DFT results

crystal & space group & system & theory & computed band-gap energy [eV] & measured \\
\hline
Si$_{3}$Ge$_{5}$ & P$\bar{4}$3m & - & B3LYP & 1.3 & - \\
Pb$_{5}$S$_{4}$Te (010) surface & C2/m & 4.3 Å thick film & HSE & 2.2 & - \\
Ba3In2O6 & I4/mmm & (101) surface, 8.2 Å film & GGA-PBEsol & 1.2 & bulk Ba3In2O6 (tetragonal, I4/mmm): band gap 2.8 eV (powder) \\
HfZr2Sn3N8 & C2/m & - & SCAN & 0.5 & - \\
CsPbBr$_{2}$Cl & P4/mmm & - & GGA-PBE & 1.8 & CsPbBr2Cl (phase not stated): band gap 2.57 eV (polycrystal) \\
ZrSSe & P3m1 & sheet, 2 layers & SCAN & 0.8 & bulk ZrSSe (alloy, P-3m1): band gap 1.32 eV (optical absorption) \\
Ta$_{3}$B$_{2}$Si & C2/m & - & GGA-PBE & 0.0 & - \\
δ-Al3Ni2 & P-3m1 & (0001) surface, 14.7 Å film & GGA-PBE & 0.0 & - \\
Ag$_{2}$LuB$_{6}$ & Cmmm & - & GGA-PBEsol & 0.0 & - \\
NbVO$_{5}$ (010) surface & Cm & 9.3 Å thick film & GGA-PBE & 1.8 & - \\
BaSeS (010) surface & Cc & 4.8 Å thick film & PBE+D3(BJ) & 1.6 & - \\
ω-Ti (0001) surface & - & 14.9 Å thick film & LDA & 0.0 & bulk Ti (P63/mmc): band gap 0 eV (a metal, no gap) \\